Simulation summary

B2 cobalt monoaluminide [No. 221], at 3 gigapascals
functional: PBEsol
unit-cell parameter a: 2.808 angstrom
volumetric mass density: 6.443 g/cm^3
nearest-neighbor distance averaged over all atoms: 2.432 angstrom
minimum first-shell coordination distance d_min of Al: 2.432 angstrom
maximum first-shell Al–neighbour separation r_max: 2.432 angstrom
ΔV/V0: -1.448 %
experiment: CoAl (β, Pm-3m) at ambient pressure: a = 2.854 Å; CoAl (Pm-3m) at ambient pressure: density = 6.1 g/cm³

rock-salt hafnium(IV) carbide, at 16 gigapascals
functional: PBEsol
unit-cell parameter a: 4.519 angstrom
volumetric mass density: 13.71 g/cm^3
nearest-neighbor distance averaged over all atoms: 2.260 angstrom
minimum first-shell coordination distance d_min of Hf: 2.260 angstrom
maximum first-shell Hf–neighbour separation r_max: 2.260 angstrom
ΔV/V0: -5.598 %
experiment: HfC (Fm-3m) at ambient pressure: a = 4.64 Å (powder, X-ray diffraction); HfC (cubic, Fm-3m) at ambient pressure: density = 12.7 g/cm³